HSE12+SOC gives Cs2KRbPt2C4 (Cm) (remark: doubtful) an electron effective mass of 0.41 mₑ.
r2SCAN predicts that Zr3Te2S2Se2 (Cm) has a density of states within about 0.4 eV of the Fermi energy of 0.191 states/eV per atom.
MACE-MPA-0+D3(BJ) (machine-learned potential) gives SOCl2 (P21/m) (at 4 GPa) a lowest Γ-point phonon frequency excluding acoustic modes (imaginary reported as negative) of 68.41 cm-1.
PBEsol gives NiCuGa2 (I-4m2) (remark: without LO-TO splitting) a top zone-centre optical mode of 233 cm-1.
r2SCANh gives Al2NP (P3m1) (+1% biaxial strain in the (0001) plane) a calculated direct band gap of 0.857 eV.
OFR2 predicts that D022 VAl3 (I4/mmm) has a density of states within about 0.2 eV of the Fermi energy of 0.223 states/eV per atom and a mean Fermi speed of 2.005 10⁵ m/s.
HSE06 gives AuCrS2 (R-3m) (-2% biaxial strain in the (10-10) plane) a highest Γ-point phonon frequency of the simulation cell of 458.1 cm-1, a highest spin magnetic moment among all atomic sites of 2.940 μB, an energy relative to the unstrained structure of 11.47 meV atom⁻¹ and an avg. in-plane stress (+ = tension) of -4.800 GPa.
SOGGA gives HgV2O6 (Amm2) an electron effective mass of 1.06 mₑ.
r2SCAN+rVV10 gives Fe2InB2 (Cmmm) (on the lattice of Fe2AlB2) a calculated E_gap of 0.00 eV.
r2SCAN+SOC gives Mg4IrCu (I422) an enthalpy of formation of -0.27 eV atom⁻¹.
LDA gives MgTaCu2 (P4/mmm) a density of states within about 0.2 eV of the Fermi energy of 0.608 states/eV per atom and a mean Fermi speed of 5.586 10⁵ m/s.
HSE06 predicts that FeCu4S4 (I-42m) has a density of states within about 0.2 eV of the Fermi energy of 0.259 states/eV per atom, a degree of spin polarisation around EF of 92.81 % and a highest spin magnetic moment among all atomic sites of 3.599 μB.
Measurements on unstrained BiVO4 (I41/amd) find a volume of 14.63 Å³/atom (diffraction). revTPSS predicts that tetragonal zircon BiVO4 (I41/amd) (+0.8% biaxial strain in the (001) plane) has a V/N of 14.7 Å³ per atom.
PBEsol gives BaLaS2F (P4/nmm) (+1% biaxial strain in the (100) plane, other dimensions held) a calculated direct band gap of 0.386 eV.
PBEsol gives ZrNiGe (Pnma) a V/N of 15.2 Å³ per atom.
PBEsol gives Ca2GaSbO6 (I4/m) a static k value of 27.9.
MGGAC predicts that orthorhombic CuGeO3 (+1% biaxial strain in the (001) plane, other dimensions held) (remark: not the ground state) has a highest spin magnetic moment among all atomic sites of 0.736 μB.
OFR2 gives Ba2HgAuAs2 (P-6m2) a V/N of 28.0 Å³ per atom.
CHGNet 0.3.0 (machine-learned potential) predicts that Zr3MnO (Pm-3m) has a lowest Γ-point phonon frequency excluding acoustic modes (imaginary reported as negative) of 80.49 cm-1.
HSE06 predicts that MnSTe (F-43m) (on the lattice of ReSTe) has a calculated direct band gap of 0.391 eV.
PET-MAD-S 1.6 (machine-learned potential) gives Ag2CdSiS3Te (Cm) a lowest Γ-point phonon frequency excluding acoustic modes (imaginary reported as negative) of 40.59 cm-1.
HSE06 predicts that AuGeAs (R3m) has a calculated E_gap of 1.10 eV.
r2SCAN predicts that Mg2CoSn (P63/mmc) (-2% uniaxial strain along [11-20]) (remark: without LO-TO splitting) has a top zone-centre optical mode of 295 cm-1.
Experimentally, unstrained Ga2S3 (α, monoclinic, Cc) has an optical gap of 3.44 eV. HSE06 predicts that monoclinic Ga2S3 (Cc) (-1.5% uniaxial strain along [010], other dimensions held) has a calculated direct band gap of 2.941 eV, an energy relative to the unstrained structure of 0.972 meV atom⁻¹ and a σ (uniaxial, tension positive) of -0.939 GPa.
PBEsol predicts that YAu5 (P4/mmm) (remark: without LO-TO splitting) has a top zone-centre optical mode of 188 cm-1.
PET-MAD-S 1.6 (machine-learned potential) predicts that NaYSeTe (I212121) (+1.6% biaxial strain in the (001) plane, other dimensions held) has an energy relative to the unstrained structure of 3.907 meV atom⁻¹ and an avg. in-plane stress (+ = tension) of 1.140 GPa.
MS0 predicts that TiTa2Mo (F-43m) has a density of states within about 0.2 eV of the Fermi energy of 1.421 states/eV per atom and a mean Fermi speed of 4.757 10⁵ m/s.
PBEsol predicts that ZrTa2MoSi2 (Cm) has a calculated E_gap of 0.00 eV.
r2SCAN predicts that HfSnPtSe6 (Cm) has an electron effective mass of 0.79 mₑ.
r2SCAN+D3(BJ) gives InGaS3 (Cmc21) (-2% uniaxial strain along [100]) a V/N of 22.1 Å³ per atom.
HSE06 predicts that BeHg3S2Se2 (Fmm2) (+1% biaxial strain in the (001) plane) has a maximum first-shell bond length around beryllium of 2.283 Å and an ε⊥ (normal to the (001) plane) of -1.301 %.
r2SCAN predicts that RhCu (I41/amd) has an intrinsic resistivity at 300 K of 23.5 micro-ohm cm.